Computed values

| compound | space group | case | functional | remark | result | measured |
|---|---|---|---|---|---|---|
| chromium monosilicide (CrSi) | P2₁3, no. 198 | - | r2SCAN+D3 | - | heat of formation -0.2 eV atom⁻¹ | formation enthalpy = -12.7 kcal/mol (298 K) |
| half-Heusler TiPtSn | - | - | OFR2 | - | lattice constant a 6.159 angstrom | a = 6.16 Å (diffraction) |
| Be4Si2O7(OH)2 | Cmc21 | - | revTPSS | - | compression modulus 65 GPa | bulk modulus = 70 GPa (bertrandite, single crystal, isothermal, static compression) |
| CrB-type niobium monoboride | - | - | BEEF-vdW | - | lattice constant a 3.306 angstrom; length of lattice vector b 8.758 angstrom; unit-cell edge length c 3.171 angstrom | a = 3.296, b = 8.722, c = 3.165 Å (polycrystal, 295 K, powder X-ray diffraction, on the paper's own axes) |
| Sm₂Mn₃Sb₄S₁₂ | C2/m, no. 12 | - | PBE0 | in its own antiferromagnetic order; 4f moments left out | net magnetic moment μ 0.0 μB/atom | - |
| orthorhombic lead(II) bromide | - | - | vdW-DF-cx | - | heat of formation -0.9 eV atom⁻¹ | formation enthalpy = -0.963 eV per atom |
| Sc₂Al | P6₃/mmc, no. 194 | - | r2SCAN0 | - | mean atomic volume 21 Å³/atom | - |
| silver orthoperiodate (Ag₅IO₆) | R-3c, no. 167 | - | r2SCAN | - | lattice constant a 5.889 angstrom; unit-cell edge length c 32.604 angstrom | a = 5.937, c = 32.147 Å (diffraction) |
| KSb5S8 | Pc | - | r2SCANh | - | mean atomic volume 27 Å³/atom | - |
| B1 lithium chloride | - | on the r2SCAN structure | G₀W₀@r2SCAN | - | calculated minimum direct band gap 9.60 eV | band gap = 9.4 eV (NaCl structure) |
| 2-MnP4 | P-1 | - | revTPSS | - | mean atomic volume 14 Å³/atom | volume = 14.61 Å³/atom (diffraction) |
| scheelite-type calcium molybdate | I4₁/a, no. 88 | - | r2SCAN | - | lattice constant a 5.226 angstrom; unit-cell edge length c 11.383 angstrom | a = 5.226, c = 11.43 Å (scheelite, 298 K, X-ray diffraction) |
| rhombohedral CsGeCl3 | R3m | - | revPBE+D3 | - | lattice constant a 7.675 angstrom; unit-cell edge length c 9.513 angstrom | - |
| titanium(IV) chloride (TiCl₄) | P2₁/c, no. 14 | - | PBEsol | - | lattice constant a 10.148 angstrom; length of lattice vector b 6.783 angstrom; unit-cell edge length c 10.155 angstrom; lattice parameter β 102.27 deg | - |
| orthorhombic chromium monoboride | - | - | RPBE | - | net magnetic moment μ 0.0 μB/atom | - |
| CsDyCdSe₃ | Cmcm, no. 63 | on the r2SCAN+rVV10 structure | G₀W₀@HSE06 | 4f levels left out | calculated bandgap 3.9 eV | band gap = 2.51 eV (single crystal, (001) face) |
| LaV₂Al₂₀ | Fd-3m, no. 227 | - | B3LYP | - | net magnetic moment μ 0.0 μB/atom | - |
| cubic rubidium manganese fluoride | - | - | HSE06 | - | calculated bandgap 5.5 eV | - |
| Ba3Bi2TeO9 | P-3c1 | on the r2SCAN structure | QSGW | - | calculated bandgap 4.5 eV | - |
| vanadium(III) chloride (VCl₃) | R-3, no. 148 | - | PBE | - | calculated bandgap 0.0 eV | VCl3 (R-3): band gap = 2.08 eV (film, 1 layer, 4.3 K, scanning tunnelling spectroscopy) |
| L12 PdCu₃ | - | - | r2SCAN | - | mean atomic volume 12 Å³/atom | volume = 12.56 Å³/atom (diffraction) |
| rutile chromium dioxide | - | on the r2SCAN+U structure | PBEsol+DMFT at 600 K, paramagnetic | - | calculated bandgap 0.0 eV | - |
| VCo₃ | P6₃/mmc, no. 194 | - | HSE06 | - | net magnetic moment μ 1.0 μB/atom | - |
| FeSi-type rhenium monosilicide | - | - | BLYP | - | heat of formation 0.0 eV atom⁻¹ | formation enthalpy = -52.7 kJ/mol (298 K) |
| spinel sodium tungstate | - | - | B3LYP | - | lattice constant a 9.201 angstrom | a = 9.13 Å (298 K, time-of-flight neutron powder diffraction) |
| rock salt zirconium nitride | Fm-3m, no. 225 | - | rev-vdW-DF2 | - | lattice constant a 4.578 angstrom | a = 4.585 Å (fcc metal lattice, 298 K) |
| gray antimony (Sb) | - | - | HSE06+D3 | - | elastic constant C33 62.5 GPa; elastic constant C44 61.1 GPa; elastic constant C66 47.4 GPa | C33 = 45 GPa (single crystal, 295 K), C44 = 39.3 GPa (single crystal, 295 K), C66 = 34.2 GPa (single crystal, 298 K) |
| antifluorite Li2Te | Fm-3m | - | PBE+D3 | - | calculated bandgap 2.4 eV | - |
| Mn₂ZnAs₂ | P-3m1, no. 164 | - | HSE06+D3 | D3 may have made this false | spin magnetic moment μS on the manganese atom 4.16 Bohr magnetons | - |
| BaLa2In2Se7 | Pbam | - | PBE0 | - | heat of formation -1.7 eV atom⁻¹ | - |
| PbVO₃Cl | Pnma, no. 62 | - | PBEsol | - | lattice constant a 10.088 angstrom; length of lattice vector b 5.246 angstrom; unit-cell edge length c 7.112 angstrom | a = 10.058, b = 5.289, c = 7.187 Å (single crystal, 298 K, single-crystal X-ray diffraction, on the paper's own axes) |
| RbCu2VS4 | Ama2 | - | r2SCAN | - | heat of formation -1.0 eV atom⁻¹ | - |